Computed values

Within revTPSS, the (110) diamond cubic Si surface in Fd3̄m (7.7 Å film, hydrogen-capped) is found to have a calculated smallest direct gap of 1.204 eV. Experiment gives bulk Si (Fd-3m) a smallest direct gap of 3.4 eV (300 K).
Sc2In2AlN5 in C2/m was studied in r2SCAN, where its shortest distance between two atoms equals 2.139 Å.
A vanadium-on-Cr substitution in CrMnSb₂ in Pnnm (25% V) was studied in BLYP, where its density of states within about 0.4 eV of the Fermi level equals 0.697 states/eV per atom, its net spin moment of the cell equals 20.64 μB and its largest spin moment on one atom equals 2.893 μB.
In₃Ga₂AlAsN₅ in P3m1 was studied in PET-MAD-S 1.6 (machine-learned potential), where its elastic constant C44 equals 53.92 GPa, its highest zone-centre vibration of the computed cell equals 784.1 cm⁻¹ and its energy of mixing from In3Ga2AlAs6 and In3Ga2AlN6 in the P3m1 structure equals 156.8 meV/atom.
Within PBE+D4, a neutral Be vacancy in Be2Li in Fd-3m (48-atom cell) is found to have a density of states within about 0.4 eV of the Fermi level of 0.272 states/eV per atom.
Within PBEsol, the (110) rock-salt MgSe surface in Fm3̄m (9.7 Å film) is found to have a calculated band gap of 0.77 eV. Experiment gives bulk MgSe (zinc blende, F-43m) a band gap of 4.05 eV (300 K).
the (100) ordered Hf₀.₅Ti₀.₅O₂ surface in I4̄m2 (3.9 Å film) was studied in PBE, where its calculated smallest direct gap equals 3.923 eV.
Neutral H at an interstitial site in ordered Zn₀.₂₅Cd₀.₇₅Se in P4̄3m (32-atom cell, from the pure elements) was studied in revPBE (remark: doubtful: it includes the strain energy of another functional's geometry), where its formation energy equals 2.15 eV.
A (110) film of ScAu2In (about 7 Å thick, with Li for the outermost Au) was studied in PBEsol, where its work function equals 3.81 eV.
A Sb-on-Ge substitution in Ca₄GeN₄ in P2₁/c (1 in 4) was studied in PBEsol, where its lattice constant a equals 9.231 Å, its lattice constant b equals 6.043 Å, its lattice constant c equals 11.20 Å, its mean distance from the doped site to its 4 nearest neighbours equals 2.017 Å and its change in volume per atom equals 2.539 %.
A film, in (110) orientation, of AuInSn₂ (about 7 Å thick (on the ordered crystal's own axes), with Pd for the outermost In) was studied in PBEsol, where its work function equals 4.39 eV.
hexagonal CdS was studied in r2SCAN, where its volume equals 25.5 Å³ per atom. Measurements on it find a volume of 25.12 Å³/atom (diffraction).
Within optB88-vdW, V substituting for Ti in HfTi2N3 in P-3m1 (1 in 8) is found to have a density of states within about 0.4 eV of the Fermi level of 0.380 states/eV per atom, a spin polarisation near the Fermi level of 1.76 %, a net spin moment of the cell of 0.432 μB and a largest spin moment on one atom of 0.561 μB.
The (110) surface of IrWO5 in Amm2 (6.8 Å film) was studied in PBE, where its density of states within about 0.2 eV of the Fermi level equals 0.378 states/eV per atom.
A P-on-Te substitution in InTe in I4/mcm (under +1% of biaxial strain in the (001) plane, 1 in 16) was studied in PBEsol, where its lattice constant a equals 8.416 Å, its lattice constant c equals 6.946 Å, its mean distance from the doped site to its 2 nearest neighbours equals 2.574 Å and its change in volume per atom equals -0.739 %.
A Pb-on-Al substitution in TaAlB₄ in Pmmm (1 in 4) was studied in PBEsol, where its density of states within about 0.4 eV of the Fermi level equals 0.242 states/eV per atom.
An I-on-S substitution (next to 3 Cu and 1 Ga) in CuGaS₂ in Cm (under -1% of biaxial strain in the (10-10) plane, 1 in 16) was studied in r2SCAN, where its density of states within about 0.4 eV of the Fermi level equals 0.143 states/eV per atom.
Within HSE06, GeBiSbSe₄ in R3m (remark: doubtful: the step to a band edge, which was taken from another method's bands, may not hold here) is found to have a calculated band gap of 0.18 eV.
Within HSEsol, SrBi2O6 in P-31m is found to have a calculated band gap of 2.68 eV. Experiment gives it an optical gap of 1.93 eV (diffuse reflectance).
A neutral Te-on-Ge antisite in GeBiTe₂ in R3̄m (28-atom cell, from the pure elements) was studied in LDA (remark: doubtful: it includes the strain energy of another functional's geometry), where its formation energy equals 0.31 eV.
Within PBE, the (111) surface of AuIn2 in Fm-3m (11.6 Å film) is found to have a mean distance to the nearest neighbour of 2.891 Å, a distance between the film's outermost nuclei of 9.637 Å and a shortest distance between two atoms of 2.887 Å.
Within AM05, TaPbSe₂ in P6̄m2 (remark: doubtful) is found to have a density of states within about 0.2 eV of the Fermi level of 0.350 states/eV per atom.
Within PBEsol, the (100) surface of ThAgPO in P4/nmm (4.0 Å film) is found to have an ionization energy of 4.02 eV.
Within PBE+D3(BJ), Cs₅RbO₆ in Imm2 is found to have a volume of 25.8 Å³ per atom.